CsCl-type ruthenium monoaluminide was studied in DFT (r2SCAN), where its unit-cell parameter a equals 2.982 angstrom, its theoretical density equals 8.019 g/cm3, its average nearest-neighbor distance ⟨dNN⟩ equals 2.582 angstrom, its shortest Ru–X distance (X in the first shell) equals 2.582 angstrom and its maximum first-shell Ru–neighbour separation r_max equals 2.582 angstrom. Experimentally, it has a = 2.992 Å (diffraction) and a density of 7.95 g/cm³ (B2).
Within DFT-PBE, Sr2IrNiO6 (No. 87) (at 8 gigapascals) is found to have a unit-cell parameter a of 5.451 angstrom, a unit cell dimension c of 7.925 angstrom, a theoretical density of 7.364 g/cm3, an average nearest-neighbor distance ⟨dNN⟩ of 2.064 angstrom, a shortest Ni–X distance (X in the first shell) of 1.979 angstrom and a maximum first-shell Ni–neighbour separation r_max of 2.011 angstrom.
rocksalt rubidium chloride was studied in DFT (r2SCAN), where its unit-cell parameter a equals 6.611 angstrom, its theoretical density equals 2.780 g/cm3, its average nearest-neighbor distance ⟨dNN⟩ equals 3.305 angstrom, its shortest Cl–X distance (X in the first shell) equals 3.305 angstrom and its maximum first-shell Cl–neighbour separation r_max equals 3.305 angstrom. In experiments on it, a = 6.59 Å (293 K, X-ray back-reflection) and the density is 2.8097 g/cm³ (single crystal, 259 K).
wurtzite CuI (P63mc) (+1% uniaxial strain along [0001]) was studied in DFT-PBE, where its unit-cell parameter a equals 4.277 angstrom, its unit cell dimension c equals 7.129 angstrom, its theoretical density equals 5.600 g/cm3, its average nearest-neighbor distance ⟨dNN⟩ equals 2.637 angstrom, its shortest I–X distance (X in the first shell) equals 2.637 angstrom and its maximum first-shell I–neighbour separation r_max equals 2.640 angstrom. In experiments on unstrained CuI (F-43m), the density is 5.63 g/cm³ (298 K). In experiments on unstrained CuI (β (wurtzite), P63mc), a = 4.31 Å (high-temperature phase, stable 402-440 C, high-temperature X-ray diffraction).
Mn3Al2O6 (No. 8) was studied in PBE+U, where its unit-cell parameter a equals 5.447 angstrom, its lattice constant b equals 3.209 angstrom, its unit cell dimension c equals 14.62 angstrom and its lattice parameter β (conventional cell) equals 96.70 degrees.
Cs3RbPt2Cl12 (No. 115) was studied in DFT-PBE, where its unit-cell parameter a equals 7.434 angstrom, its unit cell dimension c equals 10.50 angstrom, its theoretical density equals 3.719 g/cm3, its average nearest-neighbor distance ⟨dNN⟩ equals 2.654 angstrom, its shortest Pt–X distance (X in the first shell) equals 2.350 angstrom and its maximum first-shell Pt–neighbour separation r_max equals 2.355 angstrom.
Within r²SCAN+D3(BJ), demicheleite-(Cl) (bismuth thiochloride) is found to have a unit-cell parameter a of 7.808 angstrom, a lattice constant b of 3.988 angstrom, a unit cell dimension c of 9.921 angstrom, a theoretical density of 5.944 g/cm3, an average nearest-neighbor distance ⟨dNN⟩ of 2.712 angstrom and a shortest Cl–X distance (X in the first shell) of 2.908 angstrom. Experimentally, BiSCl (Pnma) has a = 7.75, b = 3.994, c = 9.976 Å (powder X-ray diffraction, on the paper's own axes) and a density of 6.04 g/cm³ (298 K, X-ray).
Within DFT (LDA), a two-dimensional structure of WReS4 (uniaxially strained in-plane by +2%, normal to a shortest lattice vector) is found to have a unit-cell parameter a of 3.054 angstrom, a lattice constant b of 5.522 angstrom, an average nearest-neighbor distance ⟨dNN⟩ of 2.369 angstrom, a thickness t measured between outermost atomic centres of 3.265 angstrom, a shortest S–X distance (X in the first shell) of 2.357 angstrom and a maximum first-shell S–neighbour separation r_max of 2.441 angstrom.
Ba2BiNbO6 (No. 38) was studied in DFT (r2SCAN), where its unit-cell parameter a equals 8.287 angstrom, its lattice constant b equals 6.346 angstrom, its unit cell dimension c equals 6.437 angstrom, its theoretical density equals 6.597 g/cm3 and its average nearest-neighbor distance ⟨dNN⟩ equals 2.145 angstrom.
Within DFT-PBEsol, CoGe2 (Cmce) is found to have a unit-cell parameter a of 10.78 angstrom, a lattice constant b of 5.596 angstrom, a unit cell dimension c of 5.598 angstrom, a theoretical density of 8.031 g/cm3 and an average nearest-neighbor distance ⟨dNN⟩ of 2.444 angstrom. Experimentally, CoGe2 (face-centered orthorhombic) has a density of 7.5 g/cm³.
MoAl (No. 65) (ε_[100] = +3%, uniaxial) was studied in DFT (r2SCAN), where its unit-cell parameter a equals 3.378 angstrom, its lattice constant b equals 4.284 angstrom, its unit cell dimension c equals 4.216 angstrom, its theoretical density equals 6.691 g/cm3, its average nearest-neighbor distance ⟨dNN⟩ equals 2.701 angstrom and its shortest Al–X distance (X in the first shell) equals 2.701 angstrom.
Within DFT-PBE, Ba3Cd2As4 (No. 12) is found to have a unit-cell parameter a of 17.26 angstrom, a lattice constant b of 4.646 angstrom, a unit cell dimension c of 7.403 angstrom, a theoretical density of 5.655 g/cm3, an average nearest-neighbor distance ⟨dNN⟩ of 2.921 angstrom and a lattice parameter β (conventional cell) of 112.1 degrees. When it is measured, a = 17.089, b = 4.608, c = 7.304 Å (single crystal, 296 K, single-crystal X-ray diffraction, on the paper's own axes).
Gd2Fe15Ga2C3 (No. 166) was studied in PBE+U, where its unit-cell parameter a equals 8.698 angstrom and its unit cell dimension c equals 12.57 angstrom.
SnMoS2Se2 (P-6m2) was studied in rev-vdW-DF2, where its unit-cell parameter a equals 3.460 angstrom, its unit cell dimension c equals 12.35 angstrom, its theoretical density equals 5.661 g/cm3, its average nearest-neighbor distance ⟨dNN⟩ equals 2.580 angstrom, its shortest Sn–X distance (X in the first shell) equals 2.585 angstrom and its maximum first-shell Sn–neighbour separation r_max equals 2.585 angstrom.
2H-Si0.5Ge0.5 (at 2 gigapascals) was studied in DFT (r2SCAN), where its unit-cell parameter a equals 3.874 angstrom, its unit cell dimension c equals 6.405 angstrom, its theoretical density equals 4.019 g/cm3, its average nearest-neighbor distance ⟨dNN⟩ equals 2.378 angstrom and its smallest separation between any silicon atom and another atom equals 2.378 angstrom.
Within DFT (r2SCAN), HfMoN2 (P-6m2) is found to have a unit-cell parameter a of 2.947 angstrom, a unit cell dimension c of 5.798 angstrom, a theoretical density of 11.52 g/cm3, an average nearest-neighbor distance ⟨dNN⟩ of 2.202 angstrom, a shortest Hf–X distance (X in the first shell) of 2.307 angstrom and a maximum first-shell Hf–neighbour separation r_max of 2.307 angstrom.
Within PBE+D3(BJ), Mo3ReS8 (No. 44) (ε_[100] = +1.2%, uniaxial) is found to have a unit-cell parameter a of 3.171 angstrom, a lattice constant b of 24.03 angstrom, a unit cell dimension c of 5.438 angstrom, a theoretical density of 5.855 g/cm3, an average nearest-neighbor distance ⟨dNN⟩ of 2.392 angstrom and a shortest Mo–X distance (X in the first shell) of 2.397 angstrom.
Rb2CdHfSe4 (P-6m2) (+1.5% biaxial strain in the (0001) plane) was studied in DFT-PBE, where its unit-cell parameter a equals 4.794 angstrom, its unit cell dimension c equals 14.67 angstrom, its theoretical density equals 4.422 g/cm3, its average nearest-neighbor distance ⟨dNN⟩ equals 2.795 angstrom, its shortest Se–X distance (X in the first shell) equals 2.525 angstrom and its maximum first-shell Se–neighbour separation r_max equals 2.768 angstrom.
Within DFT-PBE, In3Sn (No. 65) (ε_biax = -1.5% in the (010) plane) is found to have a unit-cell parameter a of 7.106 angstrom, a lattice constant b of 9.211 angstrom, a unit cell dimension c of 3.328 angstrom, a theoretical density of 7.061 g/cm3, an average nearest-neighbor distance ⟨dNN⟩ of 3.328 angstrom and a shortest In–X distance (X in the first shell) of 3.328 angstrom.
Ti2NbMoC4 (R3m) was studied in DFT-PBE, where its unit-cell parameter a equals 3.095 angstrom, its unit cell dimension c equals 30.38 angstrom, its theoretical density equals 6.574 g/cm3, its average nearest-neighbor distance ⟨dNN⟩ equals 2.184 angstrom, its shortest Nb–X distance (X in the first shell) equals 2.212 angstrom and its maximum first-shell Nb–neighbour separation r_max equals 2.219 angstrom.
delafossite copper tantalum nitride (ε_[1-100] = -1%, uniaxial) was studied in DFT (r2SCAN), where its unit-cell parameter a equals 3.121 angstrom, its unit cell dimension c equals 17.47 angstrom, its theoretical density equals 9.160 g/cm3, its average nearest-neighbor distance ⟨dNN⟩ equals 1.910 angstrom, its shortest Cu–X distance (X in the first shell) equals 1.850 angstrom and its maximum first-shell Cu–neighbour separation r_max equals 1.850 angstrom. In experiments on unstrained CuTaN2 (R-3m), a = 3.136, c = 17.438 Å (powder).
In4AlAs5 (Cm) (+3% uniaxial strain along [010]) was studied in DFT-PBEsol, where its unit-cell parameter a equals 14.03 angstrom, its lattice constant b equals 4.377 angstrom, its unit cell dimension c equals 10.34 angstrom, its theoretical density equals 5.220 g/cm3, its average nearest-neighbor distance ⟨dNN⟩ equals 2.571 angstrom and its shortest In–X distance (X in the first shell) equals 2.628 angstrom.
cubic perovskite sodium magnesium trifluoride was studied in DFT-PBEsol, where its unit-cell parameter a equals 3.911 angstrom, its theoretical density equals 2.895 g/cm3 and its average nearest-neighbor distance ⟨dNN⟩ equals 2.117 angstrom. When it is measured, a = 3.955 Å (perovskite, high-temperature form, above 900 C). When NaMgF3 (neighborite, Pnma) is measured, the density is 3.03 g/cm³ (measured specific gravity).
Ba2TiTaO6 (No. 123) (ε_biax = -2.25% in the (001) plane) was studied in DFT-PBE, where its unit-cell parameter a equals 3.984 angstrom, its unit cell dimension c equals 8.304 angstrom, its theoretical density equals 7.554 g/cm3, its average nearest-neighbor distance ⟨dNN⟩ equals 2.162 angstrom, its shortest Ba–X distance (X in the first shell) equals 2.793 angstrom and its maximum first-shell Ba–neighbour separation r_max equals 2.963 angstrom.
Within DFT-PBEsol, cubic PbTiO3 (Pm-3m) (started as Pm-3m) is found to have a unit-cell parameter a of 3.921 angstrom, a theoretical density of 8.346 g/cm3, an average nearest-neighbor distance ⟨dNN⟩ of 2.123 angstrom and a smallest separation between any lead atom and another atom of 2.773 angstrom. In the lab, it shows a = 3.97 Å (cubic). In the lab, PbTiO3 (P4mm) shows a density of 7.94 g/cm³.
Within PBE+D3(BJ), α-anhydrous magnesium chloride (ε_biax = +2.4% in the (0001) plane) is found to have a unit-cell parameter a of 3.704 angstrom, a unit cell dimension c of 17.30 angstrom, a theoretical density of 2.308 g/cm3, an average nearest-neighbor distance ⟨dNN⟩ of 2.525 angstrom, a shortest Mg–X distance (X in the first shell) of 2.525 angstrom and a maximum first-shell Mg–neighbour separation r_max of 2.525 angstrom. When unstrained MgCl2 (R-3m) is measured, the density is 2.33 g/cm³ (given as specific gravity). When unstrained MgCl2 (chloromagnesite, R-3m) is measured, a = 3.632, c = 17.795 Å (298 K, X-ray diffraction).
Within DFT (r2SCAN), tungsten(VI) sulfide (No. 221) (ε_biax = +1.2% in the (111) plane) is found to have a unit-cell parameter a of 4.682 angstrom, a theoretical density of 4.533 g/cm3, an average nearest-neighbor distance ⟨dNN⟩ of 2.341 angstrom, a shortest W–X distance (X in the first shell) of 2.341 angstrom, a maximum first-shell W–neighbour separation r_max of 2.341 angstrom and a lattice strain perpendicular to the (111) planes of -1.423 %.
W3MoS4Te4 (No. 156) (ε_biax = +2% in the (0001) plane) was studied in rev-vdW-DF2, where its unit-cell parameter a equals 3.411 angstrom, its unit cell dimension c equals 26.21 angstrom, its theoretical density equals 8.090 g/cm3, its average nearest-neighbor distance ⟨dNN⟩ equals 2.570 angstrom, its shortest Mo–X distance (X in the first shell) equals 2.448 angstrom and its maximum first-shell Mo–neighbour separation r_max equals 2.730 angstrom.
Within DFT-PBE, ordered Mg0.5Zn0.5Se (No. 156) is found to have a unit-cell parameter a of 4.143 angstrom, a unit cell dimension c of 13.59 angstrom, a theoretical density of 4.071 g/cm3 and an average nearest-neighbor distance ⟨dNN⟩ of 2.520 angstrom.
ScMn2Sb2 (No. 164) was studied in DFT-PBEsol, where its unit-cell parameter a equals 4.260 angstrom, its unit cell dimension c equals 6.699 angstrom, its theoretical density equals 6.283 g/cm3, its average nearest-neighbor distance ⟨dNN⟩ equals 2.654 angstrom, its shortest Sc–X distance (X in the first shell) equals 2.936 angstrom and its maximum first-shell Sc–neighbour separation r_max equals 2.936 angstrom.
Within DFT (LDA), hexagonal dipalladium silicide (ε_biax = -2% in the (0001) plane) is found to have a unit-cell parameter a of 6.286 angstrom, a unit cell dimension c of 3.541 angstrom, a theoretical density of 9.905 g/cm3, an average nearest-neighbor distance ⟨dNN⟩ of 2.403 angstrom, a shortest Si–X distance (X in the first shell) of 2.349 angstrom and a maximum first-shell Si–neighbour separation r_max of 2.619 angstrom. Experiment gives unstrained Pd2Si (Fe2P type (C22), P-62m) a = 6.496 Å (Pd-rich limit). Experiment gives unstrained Pd2Si (P-62m) a density of 9.59 g/cm³.
Within DFT (r2SCAN), In3GaTe2Se2 (No. 22) (at 1.5 gigapascals) is found to have a unit-cell parameter a of 6.956 angstrom, a lattice constant b of 11.35 angstrom, a unit cell dimension c of 11.52 angstrom, a theoretical density of 6.045 g/cm3, an average nearest-neighbor distance ⟨dNN⟩ of 2.865 angstrom and a shortest Ga–X distance (X in the first shell) of 3.408 angstrom.